{"compound": "MgZn4O5", "space_group": "Immm", "system": "biaxially strained by +2% in the (001) plane", "method": "r²SCAN", "unit cell dimension a [Å]": 3.076, "length of lattice vector b [Å]": 4.346, "lattice constant c [Å]": 14.85, "density [g/cc]": 6.122, "mean nearest-neighbour (NN) spacing [Å]": 2.133, "shortest center-to-vertex distance in the Zn coordination polyhedron [Å]": 2.138}
{"compound": "BaTiP2", "space_group": "R-3m", "method": "GGA-PBEsol", "atomic volume [Å^3/atom]": 22}
{"compound": "Sc2C3N6", "space_group": "R-3c", "system": "at 2.5 gigapascals", "method": "GGA-PBEsol", "atomic volume [Å^3/atom]": 13}
{"compound": "chalcopyrite CdGeP2", "method": "DFT-LDA", "computed min. direct gap [eV]": 0.688, "measured": "band gap = 1.72 eV"}
{"compound": "Zr3Ir2Cu", "space_group": "P4/mmm", "system": "using the Zr3Co2Cu cell parameters", "method": "r²SCAN", "mean nearest-neighbour (NN) spacing [Å]": 2.757, "average Ir-site bond length (14 nearest neighbors) [Å]": 2.956}
{"compound": "UWB4", "space_group": "Cmmm", "system": "biaxially strained by +2% in the (001) plane", "method": "r²SCAN", "remark": "doubtful", "magnetization M [μB/atom]": 0.3}
{"compound": "NpAl3", "space_group": "Pm-3m", "system": "uniaxial strain ∥ [110]: +1.5%", "method": "SCAN+rVV10", "remark": "not the ground state", "density of electronic states g(E) within roughly 0.2 eV on either side of the Fermi level [states/eV per atom]": 2.098, "mean Fermi speed [10⁵ m/s]": 1.239, "spin polarization around the Fermi energy [%]": 77.82, "max. atomic spin moment m_s [μB]": 3.821, "strain energy per atom [meV/atom]": 2.208, "axial stress under uniaxial loading (tensile positive) [GPa]": 2.439, "measured": "unstrained NpAl3 (AuCu3 type, Pm-3m): ordered moment = 1.2 μB (for Np, neutron diffraction or Mössbauer)"}
{"compound": "Co2NiAgAl4", "space_group": "Pmm2", "system": "using the Co2NiCuAl4 cell parameters", "method": "GGA-PBEsol", "Debye temperature Θ_D from the average sound velocity [K]": 533.5}
{"compound": "Hf2FeN", "space_group": "R3m", "method": "MACE-MPA-0 (machine-learned potential)", "atomic volume [Å^3/atom]": 14}
{"compound": "C4H10Se", "space_group": "P1", "system": "biaxially strained by +1.5% in the (010) plane", "method": "DD-r2SCANH", "computed E_g [eV]": 6.6}
{"compound": "Ba2Au2AsSb", "space_group": "P-6m2", "method": "GGA-PBEsol", "atomic volume [Å^3/atom]": 28}
{"compound": "La2Ir3RhGe4", "space_group": "P-4m2", "method": "r2SCAN+rVV10", "remark": "doubtful: the k-mesh, or the interpolation on it, may be too coarse", "density of electronic states g(E) within roughly 0.2 eV on either side of the Fermi level [states/eV per atom]": 0.532}
{"compound": "Ta7Pd", "space_group": "Pm-3", "method": "SevenNet-0 (machine-learned potential)", "bulk modulus B [GPa]": 217}
{"compound": "SnSi4C", "space_group": "P3m1", "method": "r2SCAN+rVV10", "unit cell dimension a [Å]": 3.404, "lattice constant c [Å]": 21.63, "density [g/cc]": 3.720, "mean nearest-neighbour (NN) spacing [Å]": 2.179}
{"compound": "Ti3Fe2Pd", "space_group": "P4/mmm", "system": "biaxially strained by +3% in the (001) plane", "method": "r²SCAN", "perpendicular strain ε_⊥ along the (001) normal [%]": -3.314}
{"compound": "Pt5Zn3", "space_group": "Pbam", "method": "r2SCAN+SOC", "atomic volume [Å^3/atom]": 14}
{"compound": "Ti4Ga3Al", "space_group": "Pmm2", "method": "GGA-PBEsol", "density of electronic states g(E) within roughly 0.2 eV on either side of the Fermi level [states/eV per atom]": 0.748, "Hill-averaged shear modulus G_H [GPa]": 64.01, "Young's modulus E in the Hill approximation [GPa]": 164.2, "ν_VRH": 0.282, "longitudinal sound speed in the polycrystalline material [km/s]": 6.109, "polycrystalline transverse sound velocity [km/s]": 3.365}
{"compound": "MgMnGe", "space_group": "P4/nmm", "method": "PET-OMat-S (machine-learned potential)", "remark": "without LO-TO splitting", "highest optical phonon frequency at Γ [cm-1]": 279}
{"compound": "PbSn4S5", "space_group": "R-3m", "method": "vdW-DF", "remark": "doubtful: it includes the strain energy of another functional's geometry", "E_f [eV/atom]": -0.6}
{"compound": "NTe", "space_group": "Cmcm", "system": "started as Cmcm", "method": "rev-vdW-DF2", "computed E_g [eV]": 0.0}
{"compound": "Ti2Nb2MoNi", "space_group": "P4mm", "system": "+3% equibiaxial strain in (110), other strain components zero", "method": "HSE", "density of electronic states g(E) within roughly 0.2 eV on either side of the Fermi level [states/eV per atom]": 0.784}
{"compound": "Pb2Cu2CoO2S2", "space_group": "I4/mmm", "method": "GGA-PBEsol", "atomic volume [Å^3/atom]": 15}
{"compound": "ZnGeO3", "space_group": "Pnma", "method": "r2SCAN+D3(BJ)", "computed min. direct gap [eV]": 2.673}
{"compound": "delafossite CuAlO2", "space_group": "R-3m", "system": "uniaxial strain ∥ [0001]: +1%", "method": "GGA-PBEsol", "strain energy per atom [meV/atom]": 1.499, "axial stress under uniaxial loading (tensile positive) [GPa]": 5.199}
{"compound": "V2CrB6", "space_group": "P6/mmm", "method": "DFT-LDA", "magnetization M [μB/atom]": 0.0}
{"compound": "MnNi2Al3", "space_group": "P4/mmm", "method": "GGA-PBEsol", "remark": "not the ground state", "lowest zone-centre optic mode frequency (negative when imaginary) [cm-1]": 145.6}
{"compound": "TaTi3Bi2P2", "space_group": "P3m1", "method": "GGA-PBEsol", "bulk modulus B [GPa]": 122}
{"compound": "RbLiIrF6", "space_group": "P312", "method": "TASK", "computed E_g [eV]": 0.0}
{"compound": "Zr2MnCu", "space_group": "Immm", "system": "biaxially strained by +1.5% in the (001) plane", "method": "GGA-PBEsol", "density of electronic states g(E) within roughly 0.4 eV on either side of the Fermi level [states/eV per atom]": 0.907, "strain energy per atom [meV/atom]": 4.093, "mean in-plane normal stress in the tension-positive convention [GPa]": 2.943}
{"compound": "LiNaPb2Cl6", "space_group": "R3", "system": "ordered, space group R3, 25% unlike pairs", "method": "r²SCAN", "atomic volume [Å^3/atom]": 27}
{"compound": "MgMnZn", "space_group": "P4/nmm", "method": "GGA-PBEsol", "atomic volume [Å^3/atom]": 15}
{"compound": "HfPd4Sn3", "space_group": "R-3m", "method": "PET-OMAD-S (machine-learned potential)", "bulk modulus B [GPa]": 102}